DFT results

PET-MAD-S 1.6 (machine-learned potential) predicts that trigonal ordered Cd0.5Zn0.5O in P3m1 (+1.5% (0001) biaxial strain) (remark: without LO-TO splitting) has a highest Γ-point phonon frequency of 529 cm⁻¹.
r²SCAN gives Al3BN4 in Cmc21 (remark: without LO-TO splitting) a highest Γ-point phonon frequency of 877 cm⁻¹.
MACE-MPA-0 (machine-learned potential) gives tetragonal Al2Mn2PbSn in P4mm (remark: without LO-TO splitting) a highest Γ-point phonon frequency of 261 cm⁻¹.
PET-OMat-S (machine-learned potential) gives monoclinic Ga2Ge2Te5 in Cm (remark: without LO-TO splitting) a highest Γ-point phonon frequency of 184 cm⁻¹.
PBEsol gives Zr2N2S in P-3m1 (-2.4% biaxial strain in the (11-20) plane) (remark: without LO-TO splitting) a highest Γ-point phonon frequency of 603 cm⁻¹.
PBE gives omega-Mo (remark: without LO-TO splitting) a highest Γ-point phonon frequency of 194 cm⁻¹.
PET-MAD-S 1.6+D3(BJ) (machine-learned potential) predicts that rock-salt BaS (remark: without LO-TO splitting) has a highest Γ-point phonon frequency of 157 cm⁻¹. Experiment gives it a highest zone-centre phonon of 150 cm⁻¹ (infrared reflection TO mode).
MACE-MPA-0+D3(BJ) (machine-learned potential) gives tetragonal O8SnTa2Ti in I-42m (remark: without LO-TO splitting) a highest Γ-point phonon frequency of 760 cm⁻¹.
PBE gives cubic double perovskite O6Sr2WZn (at a pressure of 8 GPa) (remark: without LO-TO splitting) a highest Γ-point phonon frequency of 884 cm⁻¹. In experiments on O6Sr2WZn (P21/c) at ambient pressure, the highest zone-centre phonon is 855 cm⁻¹ (powder, Raman).
PBE gives rock-salt CTi (+0.75% (001) biaxial strain) (remark: without LO-TO splitting) a highest Γ-point phonon frequency of 519 cm⁻¹.
rev-vdW-DF2 predicts that h-BN in P63/mmc (uniaxial strain ∥ [0001]: +1.5%) (remark: without LO-TO splitting) has a highest Γ-point phonon frequency of 1345 cm⁻¹. As measured, unstrained BN (hexagonal, AA' stacking, P63/mmc) has a highest zone-centre phonon of 1366 cm⁻¹ (Raman spectroscopy).
MACE-MPA-0+D3(BJ) (machine-learned potential) gives rhombohedral Be2S3Se2Zn3 in R3m (remark: without LO-TO splitting) a highest Γ-point phonon frequency of 550 cm⁻¹.
PBEsol predicts that Na4TiP2O9 in Cmme (+2% uniaxial strain along [001]) (remark: without LO-TO splitting) has a highest Γ-point phonon frequency of 1149 cm⁻¹.
MACE-MPA-0 (machine-learned potential) gives tetragonal Hf2O8TaTi in P-4m2 (remark: without LO-TO splitting) a highest Γ-point phonon frequency of 690 cm⁻¹.
PBEsol gives trigonal AlGaInP3 in P3m1 (remark: without LO-TO splitting) a highest Γ-point phonon frequency of 435 cm⁻¹.
PBEsol gives HgZnTe2 in P-4m2 (-2.25% uniaxial strain along [110], other dimensions held) (remark: without LO-TO splitting) a highest Γ-point phonon frequency of 183 cm⁻¹.